Calculated properties

With HSE06, we obtain for CsCl-type ruthenium monoaluminide (remark: doubtful: it includes the strain energy of another functional's geometry) a formation energy from the elements of -0.82 eV/atom. Measurements on it find a formation enthalpy of -0.64 eV/atom.
With r²SCAN, we obtain for CsKTlGaPb2 in Pm (2 + 2 superlattice) an atomic volume of 37.7 A^3/atom.
Calculations on wolframite-type MgMoO4 in P2/c with PBEsol yield an average high-frequency dielectric constant of 4.859 and a mean long-wavelength refractive index of 2.204. In the lab, MgMoO4 (C2/m) shows a refractive index of 1.82 (powder, at 589 nm, least principal value, grain immersion in white light).
With AM05, we obtain for tetragonal GaCr2 in I4/mmm, tetragonal an atomic volume of 12.0 A^3/atom.